{"formula": "Fe2RuMn3Ni2", "sg": "R3m", "xc": "PET-OMat-S (machine-learned potential)", "shear modulus (Hill average) [GPa]": 85.30, "Young's modulus (Hill average) [GPa]": 211.3, "elastic constant C11 [GPa]": 282.0, "elastic constant C12 [GPa]": 75.50, "elastic constant C13 [GPa]": 44.15, "elastic constant C33 [GPa]": 320.2}
{"formula": "Sc4C", "sg": "Cmce", "xc": "SevenNet-0 (machine-learned potential)", "shear modulus (Hill average) [GPa]": 21.10, "Young's modulus (Hill average) [GPa]": 56.93, "Poisson's ratio (Hill average)": 0.349, "longitudinal speed of sound in a polycrystal [km/s]": 5.429, "transverse speed of sound in a polycrystal [km/s]": 2.615, "elastic Debye temperature [K]": 319.0}
{"formula": "Na3SbTe4", "sg": "I-43m", "xc": "PBEsol", "shear modulus (Hill average) [GPa]": 5.62, "Young's modulus (Hill average) [GPa]": 15.35, "elastic constant C11 [GPa]": 24.92, "elastic constant C12 [GPa]": 16.12, "elastic constant C44 [GPa]": 6.62, "Poisson's ratio (Hill average)": 0.366}
{"formula": "MgFe2O4", "sg": "Imma", "experiment": "MgFe2O4 (alloy, Fd-3m): shear modulus 80.1 GPa (ultrasonics at 300 MPa)", "xc": "SevenNet-l3i5 (machine-learned potential)", "shear modulus (Hill average) [GPa]": 68.00, "Young's modulus (Hill average) [GPa]": 173.7, "Poisson's ratio (Hill average)": 0.277, "longitudinal speed of sound in a polycrystal [km/s]": 7.147, "transverse speed of sound in a polycrystal [km/s]": 3.968, "elastic Debye temperature [K]": 591.9}
{"formula": "Mn2N", "sg": "P-31m", "xc": "MACE-MPA-0 (machine-learned potential)", "shear modulus (Hill average) [GPa]": 81.62, "Young's modulus (Hill average) [GPa]": 193.0, "elastic constant C11 [GPa]": 208.8, "elastic constant C12 [GPa]": 49.76, "elastic constant C13 [GPa]": 48.05, "elastic constant C33 [GPa]": 202.6}
{"formula": "Al2Se5", "sg": "C2/m", "xc": "PET-MAD-S 1.6+D3(BJ) (machine-learned potential)", "shear modulus (Hill average) [GPa]": 14.46, "Young's modulus (Hill average) [GPa]": 35.65, "Poisson's ratio (Hill average)": 0.233}
{"formula": "Sc4AgZn2Al", "sg": "C2/m", "case": "C2/m ordered phase", "xc": "PET-MAD-S 1.6 (machine-learned potential)", "shear modulus (Hill average) [GPa]": 42.82, "Young's modulus (Hill average) [GPa]": 107.6, "highest zone-centre vibration of the computed cell [cm⁻¹]": 290.5, "energy relative to the R-3m order [meV/atom]": -0.062, "Poisson's ratio (Hill average)": 0.257, "longitudinal speed of sound in a polycrystal [km/s]": 5.211}
{"formula": "BaLi4GeSi2", "sg": "P4/mmm", "xc": "SevenNet-0 (machine-learned potential)", "remark": "doubtful: it relaxed to a cell whose proportions differ from the given one's by over 8%", "shear modulus (Hill average) [GPa]": 10.68, "Young's modulus (Hill average) [GPa]": 28.00, "elastic constant C11 [GPa]": 54.35, "elastic constant C12 [GPa]": 5.29, "elastic constant C13 [GPa]": 13.42, "elastic constant C33 [GPa]": 48.99}
{"formula": "Mg2HgS2Te", "sg": "Cm", "xc": "PBEsol", "shear modulus (Hill average) [GPa]": 15.20, "Young's modulus (Hill average) [GPa]": 41.39, "Poisson's ratio (Hill average)": 0.362, "longitudinal speed of sound in a polycrystal [km/s]": 3.903, "transverse speed of sound in a polycrystal [km/s]": 1.817}
{"formula": "Tl2PdF3Br", "sg": "Amm2", "xc": "SevenNet-l3i5 (machine-learned potential)", "shear modulus (Hill average) [GPa]": 5.34, "Young's modulus (Hill average) [GPa]": 13.90, "Poisson's ratio (Hill average)": 0.302, "longitudinal speed of sound in a polycrystal [km/s]": 1.710, "transverse speed of sound in a polycrystal [km/s]": 0.910, "elastic Debye temperature [K]": 104.9}
{"formula": "BaBi2O4", "sg": "Fd-3m", "xc": "MACE-MPA-0 (machine-learned potential)", "shear modulus (Hill average) [GPa]": 26.47, "Young's modulus (Hill average) [GPa]": 72.14, "elastic constant C11 [GPa]": 111.0, "elastic constant C12 [GPa]": 75.80, "elastic constant C44 [GPa]": 34.82, "Poisson's ratio (Hill average)": 0.363}
{"formula": "C5H9NSe3S", "sg": "P1", "xc": "MACE-MPA-0+D3(BJ) (machine-learned potential)", "shear modulus (Hill average) [GPa]": 2.50, "Young's modulus (Hill average) [GPa]": 6.89, "Poisson's ratio (Hill average)": 0.379}
{"formula": "Ca4SnTe5", "sg": "I4/mmm", "xc": "PET-MAD-S 1.6 (machine-learned potential)", "shear modulus (Hill average) [GPa]": 25.92, "Young's modulus (Hill average) [GPa]": 64.22, "elastic constant C11 [GPa]": 74.11, "elastic constant C12 [GPa]": 35.26, "elastic constant C13 [GPa]": 14.07, "elastic constant C33 [GPa]": 93.59}
{"formula": "YNbS4", "sg": "C2/c", "xc": "MACE-MPA-0 (machine-learned potential)", "shear modulus (Hill average) [GPa]": 21.15, "Young's modulus (Hill average) [GPa]": 56.46, "Poisson's ratio (Hill average)": 0.335, "longitudinal speed of sound in a polycrystal [km/s]": 4.673, "transverse speed of sound in a polycrystal [km/s]": 2.329, "elastic Debye temperature [K]": 277.6}
{"formula": "ordered Ba2AuSb0.5P0.5", "sg": "P2/m", "xc": "PET-OMat-S+D3(BJ) (machine-learned potential)", "shear modulus (Hill average) [GPa]": 12.83, "Young's modulus (Hill average) [GPa]": 32.58, "Poisson's ratio (Hill average)": 0.270, "longitudinal speed of sound in a polycrystal [km/s]": 2.608, "transverse speed of sound in a polycrystal [km/s]": 1.464, "elastic Debye temperature [K]": 144.3}
{"formula": "ordered Rb0.5K0.5HI2", "sg": "I4", "xc": "MACE-MPA-0 (machine-learned potential)", "shear modulus (Hill average) [GPa]": 4.37, "Young's modulus (Hill average) [GPa]": 11.30, "highest zone-centre vibration of the computed cell [cm⁻¹]": 911.9, "energy relative to the I422 order with 100% unlike pairs [meV/atom]": -2.267, "Poisson's ratio (Hill average)": 0.292, "longitudinal speed of sound in a polycrystal [km/s]": 2.065}